Calculated properties

LDA gives Sn substituting for Al (Sn_{Al}) (site 1 of 2) in InAl3P4 (space group P-4m2, #115) (sublattice concentration 1/12) (remark: doubtful: it includes the strain energy of another functional's geometry) a substitution energy E_sub of 1.99 eV.

r²SCAN+D3(BJ)-ATM predicts that clinopyroxene NaScGe2O6 has a V/N of 12.3 Å³ per atom. When it is measured, the volume is 12.38 Å³/atom (293 K, diffraction).